| Formula | Space group | Case | Method | Remark | Result | expt. |
|---|---|---|---|---|---|---|
| ScCdInO4 | #160 | - | DFT-PBEsol | - | hole mass (harmonic mean over directions) 1.974 m_e | - |
| MgAgSb | F-43m | - | DFT (r2SCAN) | - | lattice constant a 6.507 Å | - |
| Th2Ni17 | P63/mmc | neutral Ni vacancy (10-fold site), 38-atom cell, Th-rich | PET-OMat-S (machine-learned potential) | - | formation energy 1.25 eV | - |
| WMo2Si6 | C222 | (001) surface, 19.7 Å film | DFT-PBE | - | work function 4.32 eV | - |
| CaCu4Pt | #187 | - | revPBE | - | density of states within about 0.4 eV of the Fermi level 0.312 states/eV per atom; energy of mixing from CaCu5 and CaPt5 in the P6/mmm structure -106.8 meV/atom | - |
| CsIO3 | #160 | I_i[0], 35-atom cell | DFT-PBE | - | net spin moment of the cell 1 μB; largest spin moment on one atom 0.494 μB | - |
| ZrTi2SnS8 | #3 | two-dimensional crystal, 2 layers | DFT (LDA) | doubtful: the cells may differ in a second way, such as a distortion that only some of them made, so their differences needn't come from the stated change | calculated smallest direct gap 0.356 eV | - |
| Cs3BiSbBr9 | #156 | - | DFT-PBEsol | - | longitudinal speed of sound in a polycrystal 2.094 km/s; transverse speed of sound in a polycrystal 1.164 km/s; elastic Debye temperature 115.4 K | - |
| InGaSe2 | #186 | Br_Se (next to 3 Ga), under -1.5% of biaxial strain in the (0001) plane, 6.25% Br | revPBE+D3(BJ) | doubtful | net spin moment of the cell 0.381 μB; largest spin moment on one atom 0.028 μB | - |
| MnFeO3 | R3c | - | DFT (r2SCAN) | not the ground state | volume 10.0 Å³ per atom | - |
| TlGaPAs | #160 | (11-20) face, 4.1 Å film | DFT-PBEsol | - | mean distance to the nearest neighbour 2.398 Å; distance between the film's outermost nuclei 2.662 Å; shortest distance between two atoms 2.317 Å | - |
| Zn2PBr | P3m1 | sheet, 1 layer | r²SCAN+D3(BJ) | - | mean distance to the nearest neighbour 2.354 Å; height between the outermost atoms 3.670 Å; lattice constant a 3.960 Å | - |
| SiGeO4 | #4 | - | MACE-MPA-0 (machine-learned potential) | - | volume 16.5 Å³ per atom | - |
| Hf3Zr2S10 | #12 | two-dimensional crystal, 1 layer | PBE+D3(BJ) | - | cleavage energy 0.40 J/m² | - |
| ZnGePAs | #160 | - | DFT-PBE | - | density of states within about 0.4 eV of the Fermi level 0.243 states/eV per atom | - |
| CoCu | #187 | (11-20) face, 7.4 Å film | DFT-PBEsol | - | net magnetic moment 0.82 μB per atom | - |
| CoNi2Al3 | P4/mmm | (110) surface, 6.0 Å film | DFT-PBEsol | - | density of states within about 0.2 eV of the Fermi level 0.628 states/eV per atom | - |
| ScGaN2 | #156 | - | r²SCAN+D3(BJ) | - | bulk modulus 165 GPa | - |
| C54-TiSi2 | - | under +2.4% of biaxial strain in the (001) plane | DFT-PBE | - | lattice constant a 4.919 Å; lattice constant b 8.463 Å; lattice constant c 8.511 Å | TiSi2 (Fddd): a = 4.8, b = 8.268, c = 8.552 Å (diffraction, on the paper's own axes) |
| Y3ScGaInN6 | Cm | - | PET-MAD-S 1.6 (machine-learned potential) | doubtful: the cell and its end members may not have kept one structure | energy of mixing from Y3Sc2InN6 and Y3Ga2InN6 in the Cm structure 8.177 meV/atom | - |
| face-centered cubic La | - | (311) face, 10.8 Å film | DFT-PBEsol | - | surface energy 0.95 J/m² | - |
| Mn2NbVO7 | #8 | - | DFT-PBE | - | mean electron effective mass 2.06 electron masses | - |
| CoCuAl | P3m1 | - | DFT-PBE | - | net magnetic moment 0.37 μB per atom | - |
| FeCoPd2 | #47 | Ga_Fe, 1 in 8 | DFT (r2SCAN) | doubtful: it includes the strain energy of another functional's geometry | substitution energy -1.04 eV | - |
| Hf4Se3Te5 | #156 | Sb_Te (site 1 of 5), 1 in 15 | optB88-vdW | - | density of states within about 0.4 eV of the Fermi level 0.223 states/eV per atom | - |
| Sb2Te3 | R-3m | sheet, 2 layers | revPBE+D3(BJ) | - | electron affinity 4.11 eV | - |
| CSi7 | R3 | - | DFT-PBEsol | - | density of states within about 0.4 eV of the Fermi level 0.164 states/eV per atom | - |
| rock-salt AgCl | Fm-3m | - | DFT-PBE | - | volume 22.2 Å³ per atom | volume = 21.33 Å³/atom (diffraction) |
| Ta3TiC4 | #221 | - | BLYP | doubtful | density of states within about 0.4 eV of the Fermi level 0.338 states/eV per atom | - |
| TiFe | - | (110) film, about 12 Å thick, with Cr for the outermost Fe | DFT-PBEsol | - | work function 4.88 eV | - |
| Mg2ZnO3 | #164 | V_O[0] (next to 3 Mg and 3 Zn), 24-atom cell, from the pure elements | DFT-PBEsol | - | formation energy 5.28 eV | - |
| CaF2 | #62 | O_i[0], 24-atom cell | DFT (r2SCAN) | - | calculated widest gap near the Fermi level 4.799 eV; calculated gap between filled and empty levels 4.799 eV | undoped CaF2 (Fm-3m): band gap = 12.0 eV (approximate value) |